Simulation summary

Formula, Symmetry, Case, expt., Method, Remark, Ionization potential (IP) [eV]
tetragonal Li2ClF (110), "P4/mmm, No. 123", 21.2 Å thin film, -, AM05, -, 7.28
Lu2S3, R-3c, "(0001) surface, 9.0 Å film", -, HSE06@PBE, -, 7.81
Sc2SeTe2, -, two-dimensional crystal, -, r²SCAN+rVV10, -, 5.63
tetragonal In3AsSb2 (100), "I-4m2, No. 119", 4.5 Å thin film, -, LAK, -, 4.90
B1 barium selenide (110), -, 9.3 Å thin film, "BaSe (cubic, Fm-3m): ionisation energy 4.7 eV (298 K, photoelectric threshold)", PBEsol+D3, -, 3.98
wurtzite ZnO, P63mc, "(10-10) surface, 11.4 Å film", ionisation energy 7.82 eV ((10-10) face), DFT (r2SCAN), -, 5.88
GeTe (germanium telluride), -, "thin (11-20)-oriented layer, thickness ≈ 8 Å, Cd substituted for the outermost Ge", -, hybrid DFT (HSE06), -, 5.26
Sn2S3Se, Cm, "sheet, 2 layers", -, r²SCAN+D3(BJ), doubtful, 6.46
hexagonal WS2 (tungsten disulfide), "P63/mmc, No. 194", "two-dimensional crystal, 2 layers thick", "WS2 (R3m): ionisation energy 5.74 eV (film, 1 layer)", MS2, -, 5.41
trigonal HfSn3S8, "P-3m1, No. 164", "two-dimensional crystal, 3 layers thick", -, rev-vdW-DF2, -, 6.99
antifluorite potassium oxide (110), -, 11.2 Å thin film, -, hybrid DFT (HSE06), -, 3.24
rhombohedral Cd2Zn3S4Se (11-20), "R3m, No. 160", 6.0 Å thin film, -, DFT (PBE), -, 6.02
M'-YTaO4, P2/c, "(010) surface, 16.3 Å film", -, DFT (PBEsol), -, 7.63
monoclinic Sc2O3 (scandium oxide), "C2/m, No. 12", "(100) facet, 22.6 Å thin film", -, DFT (PBE), -, 6.30
trigonal GaAl2P3 (11-20), "P3m1, No. 156", 9.7 Å thin film, -, HSE06@PBE, -, 6.07
hexagonal KMgAs (11-20), "P63mc, No. 186", 4.5 Å thin film, -, HSE06@PBE, -, 3.42